Calculated properties

Compound  Symmetry  observed  Theory  Remark  Average volume per atom [Å³ per atom]
trigonal C3Mo3NTi  P3m1  -  MACE-MPA-0 (machine-learned potential)  -  10.4
Bi2O2S  I4/mmm  -  MACE-MPA-0 (machine-learned potential)  -  17.9
tetragonal Cu2S2Sr  I4/mmm  -  BLYP  -  19.4
MgSnN2  P3m1  -  DFT (PBE)  -  14.4
rhombohedral BrCdNZn  R3m  -  DFT (PBE)  -  17.7
In2GaScAl2N6  Cm  -  DFT (PBE)  -  13.1
tetragonal C3NbTa2  I4/mmm  -  DFT (PBEsol)  -  11.0
orthorhombic titanium(II) selenide  Pnma  volume 17.56 Å³/atom (diffraction)  PET-MAD-S 1.6 (machine-learned potential)  -  17.5
monoclinic Al4AsP2Sb  Cm  -  GFN1-xTB (tight binding)  -  22.1
sinoite (disilicon dinitride oxide)  -  volume 11.76 Å³/atom (diffraction)  DFT (PBE)  -  12.2
monoclinic Al2B3InSb6  Cm  -  DFT (PBEsol)  -  24.0
orthorhombic AsIn5P4  Imm2  -  DFT (PBE)  -  27.0
monoclinic MoSe4W  C2/m  -  PBE+D3(BJ)  -  19.8
orthorhombic BaGe2Sn  Cmcm  -  PET-OMAD-S (machine-learned potential)  -  26.7
cubic B4NP3  P-43m  -  SevenNet-l3i5 (machine-learned potential)  -  10.2
LiNbO3-type zinc metatitanate  -  -  PET-MAD-S 1.6 (machine-learned potential)  -  10.3
monoclinic AlO7ScSi2  C2  -  DFT (r2SCAN)  -  10.4
2H-stannic sulfide  -  -  PBE+D3(BJ)  -  22.5
bcc molybdenum  -  volume 15.58 Å³/atom (diffraction)  DFT (PBE)  -  15.8
monoclinic discandium trisulfide  C2/m  -  PET-OMat-S (machine-learned potential)  -  21.4
tetragonal SiVZr  P4/nmm  volume 16.41 Å³/atom (diffraction)  DFT (PBE)  -  16.4
VMnO3  R32  -  DFT (PBEsol)  -  10.0
monoclinic Al3GaInN6Sc  Cm  -  PET-OMat-S (machine-learned potential)  -  12.2
monoclinic GeSi9  Cm  -  GFN1-xTB (tight binding)  -  22.2
monoclinic FeGePtSi  P21  -  DFT (PBE)  doubtful  14.2
δ-titanium(II) hydride  -  volume 7.42 Å³/atom (diffraction)  optB88-vdW  -  7.2
BaSr2Co3O6  C2  -  PET-OMat-S (machine-learned potential)  -  16.3
hexagonal Fe3Sn  P63/mmc  volume 13.98 Å³/atom (diffraction)  DFT (PBEsol)  -  13.2
orthorhombic Mo5Nb  Cmmm  -  PET-OMAD-S (machine-learned potential)  -  15.7
cation-ordered wurtzite N4WZn3  -  -  DFT (r2SCAN)  -  12.2
hexagonal AsBeNa  P63/mmc  volume 18.85 Å³/atom (diffraction)  DFT (PBE)  -  19.0
zinc blende GeSi  -  -  GFN1-xTB (tight binding)  -  23.1